Computed values

We ran r²SCAN on MgHf3O in Cmcm and found that its calculated band gap is 0.00 eV. When Bi₃SbTe₆ in R3̄m is calculated with HSE06, the calculated band gap is 0.76 eV. When silver metagermanate (Ag₂GeO₃) in P2₁2₁2₁ is calculated with DD-r2SCANH with spin-orbit coupling, the calculated band gap is 1.75 eV. Experimentally, Ag2GeO3 (phase not stated) has a band gap of 1.8 eV. We ran HSE06 on Li₆CdCl₈ in Fm3̄m and found that its calculated band gap is 5.70 eV. We ran HSE06 on SrAgO₂ in C2/m and found that its calculated band gap is 1.90 eV. We ran HSE06 on ordered In₀.₅Al₀.₅N in P3m1 and found that its calculated band gap is 2.11 eV. In the lab, In0.5Al0.5N (alloy, wurtzite, P63mc) shows an optical gap of 2.56 eV (film, sputtered on sapphire, degenerate n-type 10^20-10^21 cm-3, Burstein-Moss shifted). We ran HSE06 on Na₂₄Er₇InBr₄₈ in P1̄ (remark: 4f levels left out) and found that its calculated band gap is 4.20 eV. When Ga₂GeS₄ in C2/m is calculated with HSE06, the calculated band gap is 0.61 eV. When ilmenite sodium metabismuthate is calculated with HSE06, the calculated band gap is 2.65 eV. Measurements on NaBiO3 (R-3) find a band gap of 2.53 eV. When Bi₄SnTe₇ in P3̄m1 is calculated with HSE06, the calculated band gap is 0.66 eV. When Zn5TeS4 in I-4m2 is calculated with HSE06, the calculated band gap is 2.07 eV. We ran an optimally tuned hybrid with spin-orbit coupling on clinopyroxene NaScGe₂O₆ and found that its calculated band gap is 6.93 eV. We ran HSE06 on K₂(N₃)Br in P4/mbm and found that its calculated band gap is 4.99 eV. When Mg₂ZnN₂ in I4/mmm is calculated with HSE06, the calculated band gap is 1.33 eV. When In3BiTe in P21/m is calculated with HSE06, the calculated band gap is 0.00 eV. We ran HSE06 on K₆Na₃AlSb₄ in P6₃/mmc and found that its calculated band gap is 1.42 eV. We ran HSE06 on LiMgF3 in R3c and found that its calculated band gap is 10.13 eV. We ran HSE06 on CdGa₆Te₁₀ in C2 and found that its calculated band gap is 1.44 eV. We ran G0W0 with spin-orbit coupling on Sr₃Se₂O₉ in P6₃/mmc and found that its calculated band gap is 4.87 eV. We ran HSE06 on SrWN₃ in P1 and found that its calculated band gap is 1.99 eV. We ran r²SCAN on monoclinic cobalt monogermanide in C2/m and found that its calculated band gap is 0.00 eV. In experiments on CoGe (P213), the band gap is 0 eV (metallic, no gap). When V₈CN₈ in P6̄m2 (spin polarisation off) is calculated with r²SCAN, the calculated band gap is 0.00 eV. We ran HSE06 on MgSb₂Te₄ in R3̄m and found that its calculated band gap is 0.94 eV. When Na₆MgTi₃Si₂O₈(PO₄)₄ in P1 is calculated with HSE06, the calculated band gap is 4.38 eV.